fcc Pd
functional: GFN1-xTB (tight binding)
V/N: 15.8 Å³ per atom
experiment: volume 14.75 Å³/atom (diffraction)

ordered W0.4Mo0.6N (#187), (0001)-plane biaxial strain: -0.8%
functional: DFT-PBEsol
V/N: 9.9 Å³ per atom

Ba2CuWO6 (#123), 67% unlike-species pairs, P4/mmm ordering
functional: DFT-PBEsol
V/N: 13.4 Å³ per atom
experiment: Ba2CuWO6 (I4/m): volume 13.37 Å³/atom (diffraction)

YbAu2In (#225), (111)-plane biaxial strain: +1.5%
functional: CHGNet 0.3.0 (machine-learned potential)
V/N: 21.6 Å³ per atom
experiment: unstrained YbAu2In (Fm-3m): volume 20.18 Å³/atom (diffraction)

Bi2RuAlO6 (#225), at a pressure of 2 GPa
functional: DFT-PBEsol
V/N: 11.3 Å³ per atom

PbBaZr2O6 (#123)
functional: DFT-PBEsol
V/N: 14.4 Å³ per atom

Ti2ZrMoC4 (#10)
functional: DFT-PBE
V/N: 10.9 Å³ per atom

MgSnO3 (#12)
functional: DFT-PBEsol
V/N: 11.8 Å³ per atom

HfZr5N6 (#10)
functional: PET-OMat-S (machine-learned potential)
V/N: 12.1 Å³ per atom

LaLuO3 (R-3c)
functional: DFT (LDA)
V/N: 14.1 Å³ per atom

Al6Se7 (P21/m), +2% biaxial strain in the (100) plane
functional: DFT-PBE
V/N: 22.3 Å³ per atom

In3Cu5O4 (#8), at a pressure of 6 GPa
functional: MACE-MPA-0 (machine-learned potential)
V/N: 15.2 Å³ per atom

Pb3ZrHfSnO9 (#6), ε_[100] = +1%, uniaxial
functional: DFT-PBEsol
V/N: 14.2 Å³ per atom

Mg2SiGeO6 (#146), (0001)-plane biaxial strain: +1%
functional: rigid-ion Morse (force field)
V/N: 9.7 Å³ per atom

Pb2TiNbO6 (#123)
functional: PET-OMat-S (machine-learned potential)
V/N: 13.3 Å³ per atom

IrCu3Al8 (#21)
functional: DFT-PBE
V/N: 15.2 Å³ per atom

ordered Ta0.5Nb0.5P (#174)
functional: DFT-PBE
V/N: 18.1 Å³ per atom

InGaO3 (R3c), -1.5% biaxial strain in the (11-20) plane
functional: DFT-PBE
V/N: 11.3 Å³ per atom
experiment: unstrained InGaO3 (P63/mmc): volume 11.42 Å³/atom (diffraction)

CaIn2Si2 (#99), (001)-plane biaxial strain: +1%
functional: PET-MAD-S 1.6 (machine-learned potential)
V/N: 28.6 Å³ per atom

MnAsS (#62)
functional: DFT-PBE
remark: not the ground state
V/N: 20.9 Å³ per atom

Hf2ZrCN2 (#44)
functional: PET-OMat-S (machine-learned potential)
V/N: 12.1 Å³ per atom

hexagonal close-packed Al
functional: SCAN
V/N: 16.3 Å³ per atom
experiment: Al (Fm-3m): volume 16.60 Å³/atom (diffraction)

TiSiC2 (Cm), at 4 GPa
functional: DFT-PBE
V/N: 11.6 Å³ per atom

ordered Ga1.5Al0.5O3 (#146), (0001)-plane biaxial strain: -3%
functional: DFT-PBE
V/N: 9.4 Å³ per atom